Calculations on the Ni-Ag compound NiAg<sub>3</sub> (space group P4/mmm) with PET-OMat-S (machine-learned potential) (remark: without LO-TO splitting) yield a highest-frequency Γ mode without LO–TO splitting of 204 cm-1.
With HSE12, we obtain for the lanthanum nickel arsenide La<sub>2</sub>NiAs<sub>2</sub> (space group I4/mmm) (remark: without LO-TO splitting) a highest-frequency Γ mode without LO–TO splitting of 315 cm-1.
With DFT (PBEsol), we obtain for rhombohedral KNbO<sub>3</sub> (+1% [1-100] uniaxial strain) (remark: doubtful: the cells may differ in a second way, such as a distortion that only some of them made, so their differences needn't come from the stated change; without LO-TO splitting) a highest-frequency Γ mode without LO–TO splitting of 576 cm-1. In experiments on unstrained KNbO3 (R3m), the highest zone-centre phonon is 600 cm⁻¹ (A1(TO) frequency).
Calculations on Ru5Ni (space group P-6m2) (+3.6% uniaxial strain along [1-100], other dimensions held) with r2SCAN meta-GGA (remark: without LO-TO splitting) yield a highest-frequency Γ mode without LO–TO splitting of 254 cm-1.
With r2SCAN meta-GGA, we obtain for Ga4N2PAs (space group I-42m) (remark: without LO-TO splitting) a highest-frequency Γ mode without LO–TO splitting of 509 cm-1.
Calculations on In2Al3As5 (space group I-4m2) (at 3 GPa) with r2SCAN meta-GGA (remark: without LO-TO splitting) yield a highest-frequency Γ mode without LO–TO splitting of 389 cm-1.
Calculations on the copper oxide Cu<sub>3</sub>O (space group P-31m) (pressure: 3 GPa) with HSE06 hybrid DFT (remark: without LO-TO splitting) yield a highest-frequency Γ mode without LO–TO splitting of 456 cm-1.
With r2SCAN meta-GGA, we obtain for the zirconium titanium platinum silicide ZrTi<sub>2</sub>Pt<sub>3</sub>Si<sub>3</sub> (space group P3m1) (remark: without LO-TO splitting) a highest-frequency Γ mode without LO–TO splitting of 335 cm-1.
Calculations on the calcium aluminum gallium silicide CaAl<sub>2</sub>GaSi (space group I4mm) with r2SCAN meta-GGA (remark: without LO-TO splitting) yield a highest-frequency Γ mode without LO–TO splitting of 350 cm-1.
With SevenNet-0 (machine-learned potential), we obtain for Ba2Mg3Al (space group R-3m) (remark: without LO-TO splitting) a highest-frequency Γ mode without LO–TO splitting of 166 cm-1.
Calculations on CdSnSiO<sub>5</sub> (space group C2/c) (pressure: 4 GPa) with HSE06 hybrid DFT (remark: without LO-TO splitting) yield a highest-frequency Γ mode without LO–TO splitting of 987 cm-1.
With PET-OMAD-S (machine-learned potential), we obtain for the yttrium gold germanide YAu<sub>2</sub>Ge<sub>2</sub> (space group I4/mmm) (remark: without LO-TO splitting) a highest-frequency Γ mode without LO–TO splitting of 280 cm-1.